Computed values

Experimentally, ZnF2 (P42/mnm) has a = 4.72, c = 3.14 Å (rutile). We ran r2SCAN+D4 on rutile-type zinc fluoride and found that its cell parameter a is 4.691 Å and its unit-cell parameter c is 3.123 Å.
Measurements on CdIn2O4 (Fd-3m) find a = 9.167 Å (spinel). We ran BEEF-vdW on spinel CdIn2O4 in Fd-3m and found that its cell parameter a is 9.357 Å.
When HgF2 (Fm-3m) is measured, a = 5.54 Å (fluorite type). When mercuric fluoride (HgF₂) in Fm3̄m, no. 225 is calculated with AM05, the cell parameter a is 5.564 Å.
Measurements on CaAl2Si2O7(OH)2·H2O (Cmcm) find a = 5.85, b = 8.79, c = 13.122 Å (orthorhombic room-temperature phase (Cmcm), 300 K, X-ray diffraction, on the paper's own axes). We ran rev-vdW-DF2 on lawsonite (CaAl₂Si₂O₇(OH)₂·H₂O) in Cmcm, no. 63 and found that its cell parameter a is 5.849 Å, its unit-cell parameter b is 8.855 Å and its unit-cell parameter c is 13.191 Å.
Experimentally, ZnSiP2 (I-42d) has a = 5.4, c = 10.441 Å (chalcopyrite, 298 K). When chalcopyrite zinc silicon phosphide is calculated with vdW-DF-cx, the cell parameter a is 5.370 Å and the unit-cell parameter c is 10.467 Å.
Experimentally, Ba2InSbSe5 (Cmc21) has a = 4.305, b = 18.968, c = 13.034 Å (153 K, diffraction, on the paper's own axes). We ran DFT-PBE on Ba₂InSbSe₅ in Cmc2₁, no. 36 and found that its cell parameter a is 4.340 Å, its unit-cell parameter b is 19.343 Å and its unit-cell parameter c is 13.302 Å.
When CuNb₂Se₁₂Tl₃ in P2₁/c, no. 14 is calculated with DFT-PBE (remark: it relaxed far from the starting structure), the cell parameter a is 9.937 Å, the unit-cell parameter b is 13.954 Å, the unit-cell parameter c is 17.382 Å and the beta is 119.08 degrees.
Experiment gives KSb (P21/c) a = 7.156, b = 6.917, c = 13.355 Å (diffraction, on the paper's own axes). When KSb in P21/c is calculated with revPBE, the cell parameter a is 7.429 Å, the unit-cell parameter b is 7.217 Å, the unit-cell parameter c is 13.807 Å and the beta is 114.61 degrees.
When beryllium hexaaluminate (BeAl₆O₁₀) in P2₁/c, no. 14 is calculated with MS2, the cell parameter a is 8.912 Å, the unit-cell parameter b is 13.807 Å, the unit-cell parameter c is 9.544 Å and the beta is 90.03 degrees.
Experimentally, KNiF3 (Pm-3m) has a = 4.012 Å (perovskite, cubic or pseudocubic cell). We ran revPBE+D3 on cubic perovskite potassium nickel trifluoride and found that its cell parameter a is 4.064 Å.
In experiments on AgGaO2 (R-3m), a = 2.991, c = 18.555 Å (3-layer polytype, powder XRD). We ran rVV10 on alpha-silver gallium oxide and found that its cell parameter a is 3.047 Å and its unit-cell parameter c is 18.880 Å.
When NiTa2O6 (P42/mnm) is measured, a = 4.7, c = 9.1 Å (trirutile). We ran rVV10 on trirutile-type nickel tantalate and found that its cell parameter a is 4.786 Å and its unit-cell parameter c is 9.199 Å.
When alpha-dibismuth trimolybdenum dodecaoxide is calculated with SCAN, the cell parameter a is 7.689 Å, the unit-cell parameter b is 11.427 Å, the unit-cell parameter c is 11.877 Å and the beta is 114.51 degrees.
When Na3Sb (P63/mmc) is measured, a = 5.37, c = 9.52 Å (DO18). When hexagonal Na3Sb in P63/mmc is calculated with vdW-DF3-opt2, the cell parameter a is 5.314 Å and the unit-cell parameter c is 9.442 Å.
Measurements on YbIn3 (Pm-3m) find a = 4.616 Å (ordered Cu3Au type). When YbIn3 in Pm-3m is calculated with PBE0, the cell parameter a is 4.670 Å.
When HoB2 (P6/mmm) is measured, a = 3.279, c = 3.811 Å (AlB2 type, X-ray powder diffraction). When AlB2-type holmium diboride is calculated with HSEsol, the cell parameter a is 3.257 Å and the unit-cell parameter c is 3.789 Å.
Measurements on SrSeO4 (P21/c) find b = 7.34 Å (single crystal, single-crystal X-ray diffraction, on the paper's own axes). When strontium selenate (SrSeO₄) in P2₁/c, no. 14 is calculated with MS2, the cell parameter a is 6.868 Å, the unit-cell parameter b is 7.376 Å, the unit-cell parameter c is 8.662 Å and the beta is 126.80 degrees.
We ran PBE+D3 on Ca12Al14O33 in I-4 and found that its cell parameter a is 12.027 Å and its unit-cell parameter c is 11.930 Å.
Experiment gives CsH2PO4 (P21/m) a = 7.899, b = 6.325, c = 4.89 Å (200 K, experimental value quoted from Frazer et al., on the paper's own axes). We ran optB88-vdW on paraelectric cesium dihydrogen phosphate and found that its cell parameter a is 4.932 Å, its unit-cell parameter b is 6.256 Å, its unit-cell parameter c is 7.782 Å and its beta is 107.82 degrees.
In the lab, BiMnO3 (C2/c) shows a = 9.569, b = 5.602, c = 9.879 Å (single crystal, 4.8 K, single-crystal X-ray diffraction, on the paper's own axes). When BiMnO3 in C2/c is calculated with AM05, the cell parameter a is 9.506 Å, the unit-cell parameter b is 5.530 Å, the unit-cell parameter c is 9.645 Å and the beta is 108.91 degrees.
When WO3 (P21/c) is measured, a = 7.297, b = 7.528, c = 7.68 Å (monoclinic, powder, P21/n setting, XRD Rietveld refinement, on the paper's own axes). When γ-tungsten trioxide is calculated with r2SCAN+D4, the cell parameter a is 7.306 Å, the unit-cell parameter b is 7.483 Å, the unit-cell parameter c is 10.490 Å and the beta is 133.03 degrees.
When CdEuGeS₄ in Ama2, no. 40 is calculated with DFT-r2SCAN, the cell parameter a is 10.247 Å, the unit-cell parameter b is 10.164 Å and the unit-cell parameter c is 6.470 Å.
As measured, Cu2MgS4Si (Pmn21) has a = 7.563, b = 6.448, c = 6.179 Å (single crystal, single-crystal X-ray diffraction, on the paper's own axes). When Cu₂MgS₄Si in Pmn2₁, no. 31 is calculated with RPBE, the cell parameter a is 7.676 Å, the unit-cell parameter b is 6.547 Å and the unit-cell parameter c is 6.281 Å.
As measured, BiKSe2 (R-3m) has a = 4.264, c = 23.029 Å (298 K, diffraction). We ran revPBE on alpha-NaFeO2-type BiKSe₂ and found that its cell parameter a is 4.364 Å and its unit-cell parameter c is 23.659 Å.